crystal, symmetry, case, theory, remark, result, experimental value
Lu4As3P, Pm-3m, -, GGA-PBEsol, -, average volume per atom 21.5 Å³/atom, -
trigonal Cd2SeTe, P3m1, (0001)-plane biaxial strain: -3%, HSE, -, computed band gap Eg 0.93 eV, -
tetragonal IrNi, P4/mmm, -, PET-OMat-S (machine-learned potential), -, c44 174.5 GPa; polycrystalline Poisson's ratio ν (Hill average) 0.298; vL (polycrystal) 5.131 km s⁻¹; S-wave velocity of the polycrystalline material 2.753 km s⁻¹; Debye characteristic temperature from elastic data 392.1 K, -
SnAsGe2, Pmm2, at 4 GPa, MS2, doubtful, DOS near EF (about ±0.2 eV) 0.372 states/eV per atom, -
hexagonal InTe, P-6m2, -, GGA-PBE, -, computed band gap Eg 0.22 eV, "InTe (tetragonal TlSe-type, I4/mcm): band gap = 0.4 eV (77 K, scanning tunnelling spectroscopy)"
hexagonal Na2PbSnO4, P-6m2, 10 GPa, revTPSS, -, average volume per atom 14.4 Å³/atom, -
rock-salt GaTe, -, -, PBEsol+D3(BJ), -, electronic DOS g(EF) 0.374 states/eV per atom; Fermi-surface average of vF 12.17 10⁵ m/s, -
trigonal SnMoSSe3, P3m1, -, LDA, -, computed band gap Eg 0.00 eV, -
hexagonal ZnTe, P6422, -, Stillinger-Weber (force field), doubtful: it relaxed to a cell whose proportions differ from the given one's by over 8%, shear modulus (VRH average) 16.69 GPa; VRH Young's modulus 46.16 GPa; E − EZB 359.9 meV per atom; polycrystalline Poisson's ratio ν (Hill average) 0.383; vL (polycrystal) 3.831 km s⁻¹; S-wave velocity of the polycrystalline material 1.671 km s⁻¹, "ZnTe (F-43m): shear modulus = 23 GPa (polycrystal, 298 K), Young's modulus = 61.1 GPa, Poisson's ratio = 0.3, longitudinal speed of sound = 3.8 km/s (298 K)"
CdO, Fm-3m, -, revPBE+D3(BJ), -, E_f -1.02 eV per atom, formation enthalpy = -258.2 kJ/mol (monteponite)
monoclinic GeSnO2, P21/m, -, HSE06@PBE, -, computed minimum direct band gap 2.876 eV, -
trigonal VHfTaS6, P3m1, "ε_[1-100] = +2%, uniaxial", PBE+D3(BJ), -, average volume per atom 19.0 Å³/atom, -